Calculations on Na2CuTaSe4 (space group I-42m) with the learned potential PET-MAD, at its own relaxed structure and not DFT's yield a V0 (MLIP-relaxed structure) of 23.24 A^3/atom, a ML-potential energy of formation for structures optimised with the same potential of -0.924 eV per atom and a MLIP energy above competing phases (MLIP-relaxed structures) of 34 meV/atom. Calculations on RuAsP (space group Pmn21, #31) (start: r²SCAN) with G₀W₀@r2SCAN yield a minimum direct band gap Eg (G0W0 on r2SCAN) of 1.24 eV and a smallest vertical gap minus band gap by single-shot GW on r2SCAN orbitals of 0.34 eV. With DFT (r2SCAN), we obtain for EuIr2 (space group Fd-3m, #227) a highest magnetic moment on any atom of 6.68 μB, a net magnetization of 1.30 T, a magnitude of the spin polarisation of the Fermi-level density of states of 75 % and an energy advantage of parallel spin alignment over the best alternative arrangement of 99 meV per magnetic atom. Calculations on NaMnCl3 (space group P6322, #182) with r2SCAN+U yield a maximal altermagnetic spin-splitting energy of 0.23 eV, an avg. altermagnetic splitting ΔE_avg of 0.033 eV and an energy of the lowest non-altermagnetic order relative to the lowest altermagnetic order of 9.7 meV per magnetic atom. Calculations on Ba3GeO5 (space group I4/mcm, #140) with DFT (r2SCAN) yield a net magnetization of 0.0 μB per atom. Calculations on K2CoMn2S4 (space group Ibam, #72) with r2SCAN+rVV10 yield a highest magnetic moment on any atom of 3.96 μB and a net magnetization of 0.00 T. Calculations on CsTl4Sr2I9 (space group Cm) with r2SCAN+rVV10 yield a volume per atom of 44 A^3/atom. Calculations on CsLi2Sb (space group Fm-3m, #225) with DFT (r2SCAN) yield a density ρ of 3.92 g/cc and an atomisation energy per atom of 2.04 eV per atom. With r2SCAN+rVV10, we obtain for PtI2 (space group P42/m, #84) a density ρ of 7.25 g/cc and an atomisation energy per atom of 3.11 eV per atom. Experimentally, PtI2 (P21/c) has a density of 7.65 g/cm³. Experimentally, PtI2 (phase not stated) has a cohesive energy of 2.87 eV per atom (heats of formation). With DFT (r2SCAN), we obtain for PdF3 (space group P42nm, #102) a heat of formation of -1.4 eV per atom. As measured, PdF3 (R-3) has a formation enthalpy of -482 kJ/mol. Calculations on La2MnTcO6 (space group R-3, #148) with r2SCAN+U yield a heat of formation of -2.9 eV per atom. Calculations on K2Au2P2Se6 (space group C2/m, #12) with r2SCAN+rVV10 yield a volume per atom of 27 A^3/atom. Calculations on Ti6Sb2N (space group P-3m1, #164) with PBEsol, harmonic yield a lowest non-acoustic phonon frequency at Γ using the PBEsol functional (negative values denote imaginary modes) of 88 1/cm, a GGA-PBEsol frequency of the top Gamma-point phonon excluding the LO shift of 600 1/cm, a PBEsol frequency of the softest cell-doubling mode (negative values denote imaginary modes) of 70 1/cm, a GGA-PBEsol frequency of the leading phonon instability (negative, 0 if absent) of 0 1/cm, an upper edge of the PBEsol phonon spectrum of 603 1/cm and a centroid of the PBEsol phonon density of states of 228 1/cm. With DFT (r2SCAN), we obtain for ZrSeS (space group P3m1, #156) a r2SCAN-calculated ε_inf of 9.50. With DFT (r2SCAN), we obtain for MnNpF6 (space group P21/m, #11) a highest magnetic moment on any atom of 4.21 μB, a net magnetization of 0.96 T and an energy advantage of parallel spin alignment over the best alternative arrangement of 1 meV per magnetic atom. Calculations on CuCl2 (space group C2/c, #15) with DFT (r2SCAN) yield a highest magnetic moment on any atom of 0.58 μB, a net magnetization of 0.00 T and an energy advantage of parallel spin alignment over the best alternative arrangement of -1 meV per magnetic atom. In experiments on CuCl2 (monoclinic layered, C2/m), the ordered moment is 0.5 μB (for Cu, 2 K, neutron powder diffraction). With DFT (PBE), we obtain for MnHf(BO3)2 (space group R-3, #148) a calculated direct band gap of 2.64 eV. Calculations on RbVBr3 (space group P63/mmc, #194) with r2SCAN+rVV10 yield a highest magnetic moment on any atom of 2.48 μB, a net magnetization of 0.00 T and an energy advantage of parallel spin alignment over the best alternative arrangement of -130 meV per magnetic atom. In experiments on it, the ordered moment is 1.53 μB (for V, neutron diffraction). Calculations on VO2 (space group P21/c, #14) with r2SCAN+U yield a heat of formation of -2.4 eV per atom. In experiments on VO2 (P21/c), the formation enthalpy is -1427.2 kJ/mol for V2O4 (alpha, 298 K). Calculations on KZnMnF6 (space group Fddd, #70) with DFT (r2SCAN) yield a heat of formation of -2.8 eV per atom. With hybrid DFT (HSE06), we obtain for PbTh2O4F2 (space group P-3m1, #164) a calculated electronic band gap of 5.4 eV. Calculations on BaMn2P2 (space group I4/mmm) (double counting: following, kelvin: 600) with PBEsol+DMFT at 600 K, paramagnetic yield a DMFT gap in the paramagnetic phase of 0.0 eV, a largest persistent on-site moment along one axis in the paramagnetic DMFT solution of 4.4 μB and a max. local √⟨m_z²⟩ (DMFT) of 4.43 μB. With DFT (PBEsol), we obtain for Li2(IO3)2(O2) (space group P1, #1) a density ρ of 3.59 g/cc. Calculations on La2AgIn (space group Fm-3m, #225) with DFT (r2SCAN) yield a volume per atom of 30 A^3/atom.